crystal & symmetry & system & measured & functional & remark & top optical phonon [cm-1] \\
\hline
Sr3Al3Si2VO14 & P321 & - & - & CHGNet 0.3.0+D3(BJ) (machine-learned potential) & without LO-TO splitting & 914 \\
Ga5Co2Sr & Immm & - & - & PET-OMat-S (machine-learned potential) & without LO-TO splitting & 319 \\
CaKSbCl6 & P312 & - & - & PET-OMat-S (machine-learned potential) & without LO-TO splitting & 242 \\
MgPb4Se4Te & R3m & - & - & PET-OMAD-S (machine-learned potential) & without LO-TO splitting & 222 \\
Sn2MgP2 & R-3m & - & - & DFT (PBEsol) & without LO-TO splitting & 274 \\
VTi3Te6 & R-3 & - & - & PET-OMat-S (machine-learned potential) & without LO-TO splitting & 257 \\
MgSiS3 & C2/c & - & - & SevenNet-l3i5 (machine-learned potential) & without LO-TO splitting & 540 \\
W4Ta3 & R3m & - & - & EAM (force field) & without LO-TO splitting & 185 \\
HfTiBr6 & Fm-3m & - & - & SevenNet-l3i5 (machine-learned potential) & not the ground state; without LO-TO splitting & 213 \\
SnTl2Cl6 & Fm-3m & (001) biaxial strain, ε = -1.5% & - & DFT (PBEsol) & without LO-TO splitting & 310 \\
Be2Cd2Se3Te & C2 & - & - & DFT (PBEsol) & without LO-TO splitting & 493 \\
NaGeP & R3m & - & - & PET-OMat-S (machine-learned potential) & without LO-TO splitting & 362 \\
ordered Sn0.8Ge0.2S0.8Se1.2 & P3m1 & - & - & MACE-MPA-0+D3(BJ) (machine-learned potential) & without LO-TO splitting & 322 \\
IrMgF6 & R-3 & - & - & DFT (PBEsol) & without LO-TO splitting & 648 \\
Zn6Cd3BeS10 & Pm & - & - & PET-MAD-S 1.6+D3(BJ) (machine-learned potential) & without LO-TO splitting & 568 \\
AlSb & Cmcm & - & AlSb (F-43m): highest zone-centre phonon = 319 cm⁻¹ (infrared reststrahlen reflectivity) & DFT (r2SCAN) & doubtful: it relaxed to a cell whose proportions differ from the given one's by over 8%; without LO-TO splitting & 257 \\